DFT results

Q: What does HSE give for AsCdPSn in Cc?
A: The volume is 27 Å³/atom.

Task: estimate the TM result for Cr<sub>2</sub>MoNb<sub>2</sub>Ta in Cmmm (ε<sub>biax</sub> = +2.4% in the (010) plane).
Answer: volume 16 Å³/atom

Q: What does optPBE-vdW give for CoInMn<sub>2</sub> in F-43m (ε<sub>biax</sub> = -1% in the (111) plane) (remark: not the ground state)?
A: The volume is 15 Å³/atom.

Task: estimate the PET-MAD-S 1.6 (machine-learned potential) result for Mg<sub>3</sub>P<sub>3</sub>W in Cmcm.
Answer: volume 19 Å³/atom

Q: What does HSEsol give for AlIr<sub>2</sub>Zn in Fm-3m?
A: The volume is 13 Å³/atom.

Q: What does r²SCAN give for AsNSr<sub>6</sub> in C2/m (under uniaxial strain of -3% in the [100] direction)?
A: The volume is 40 Å³/atom.

Q: What does PET-OMat-S (machine-learned potential) give for BaNiO3 in #186 (+2% biaxial strain parallel to (0001))?
A: The volume is 14 Å³/atom.
Experimentally, unstrained BaNiO3 (P63mc) has a volume of 13.20 Å³/atom (diffraction).

Q: What does HSE give for CuPt-type In<sub>0.5</sub>Al<sub>0.5</sub>P?
A: The volume is 23 Å³/atom.